zircon-type CaCrO$_{4}$ | r²SCAN | volume: 13.6 Å^3/atom [measured: volume = 13.89 Å³/atom (diffraction)]
orthorhombic Ac$_{3}$AlSe$_{6}$ in Cmc2$_{1}$ | r2SCAN+rVV10 | volume: 31.7 Å^3/atom
triclinic InO$_{48}$Ru$_{15}$Y$_{16}$ in P$\bar{1}$ | r²SCAN | volume: 11.5 Å^3/atom
tetragonal AlFe$_{3}$Si$_{2}$ in P4/mmm | PBEsol | volume: 10.6 Å^3/atom
monoclinic AcAs$_{5}$ in P2$_{1}$/m | r²SCAN | volume: 25.7 Å^3/atom
monoclinic Cl$_{8}$Mg$_{3}$Tl$_{2}$ in C2/m | r2SCAN+rVV10 | volume: 26.8 Å^3/atom
monoclinic ClGdO$_{4}$W in C2/m | r²SCAN | volume: 17.9 Å^3/atom
1T-PdTe$_{2}$ | r2SCAN+rVV10 | volume: 24.5 Å^3/atom [measured: volume = 23.90 Å³/atom (113 K, diffraction)]
Bi3AuSe2 in I4/mmm, no spin | r2SCAN+rVV10 | volume: 27.6 Å^3/atom
hexagonal Ca$_{6}$Li$_{2}$Tl in P$\bar{6}$2m | r²SCAN | volume: 35.9 Å^3/atom
Sr3Zr2O7 in I4/mmm | r2SCAN+rVV10 | volume: 14.8 Å^3/atom
Au3Al(NO2)4(NO3)16 in P-1 | HSE06+D3 | volume: 13.0 Å^3/atom
monoclinic Mo$_{2}$O$_{8}$V in C2/m | r2SCAN+rVV10 | volume: 12.9 Å^3/atom
monoclinic BaC$_{2}$O$_{2}$N$_{4}$·3H$_{2}$O in P2$_{1}$/c | r2SCAN+rVV10 | volume: 10.3 Å^3/atom [measured: volume = 10.72 Å³/atom (200 K, diffraction)]
cubic NPd$_{2}$Zr$_{4}$ in Fd$\bar{3}$m | r²SCAN | volume: 17.4 Å^3/atom
tetragonal Os$_{2}$Si$_{3}$ in P$\bar{4}$c2 | r2SCAN+rVV10 | volume: 13.9 Å^3/atom [measured: volume = 13.75 Å³/atom (diffraction)]
monoclinic CaY$_{5}$ in Cm | LDA | volume: 30.7 Å^3/atom
CaCo4O8 in C2/m | r2SCANh | volume: 11.3 Å^3/atom
Bi16AlO18(SO3)7F in P1, no spin | HSE06 | volume: 14.7 Å^3/atom
M'-type O$_{4}$TaTm | r²SCAN | volume: 11.8 Å^3/atom
tetragonal AsScTi in P4/nmm | PBEsol | volume: 17.3 Å^3/atom
TlGaSe2 in I4/mcm | r2SCAN+rVV10 | volume: 25.8 Å^3/atom [measured: volume = 26.01 Å³/atom (diffraction)]
rhombohedral Br$_{6}$Na$_{3}$Sm in R3 | r²SCAN | volume: 31.4 Å^3/atom
monoclinic CO$_{3}$Ti$_{3}$ in P2$_{1}$/m | r²SCAN | volume: 10.6 Å^3/atom
hexagonal InPdPr in P$\bar{6}$2m | r²SCAN | volume: 23.5 Å^3/atom
Fe2TiO5 in C2/c | r2SCAN+U | volume: 10.5 Å^3/atom [measured: volume = 10.43 Å³/atom (diffraction)]
Sn3GeO8 in Immm | r²SCAN | volume: 11.4 Å^3/atom
rhombohedral AlPd$_{6}$ in R$\bar{3}$m | r²SCAN | volume: 14.8 Å^3/atom
tetragonal O$_{32}$RuTi$_{7}$V$_{16}$ in I$\bar{4}$2m | r2SCAN+U | volume: 11.1 Å^3/atom
Mn3Pd9In3Al in Pm-3m | r²SCAN | volume: 15.7 Å^3/atom
orthorhombic IrLu$_{2}$ in Pnma | r2SCAN+rVV10 | volume: 22.2 Å^3/atom
rhombohedral Bi$_{2}$C$_{3}$Zr$_{5}$ in R$\bar{3}$m | r²SCAN | volume: 17.6 Å^3/atom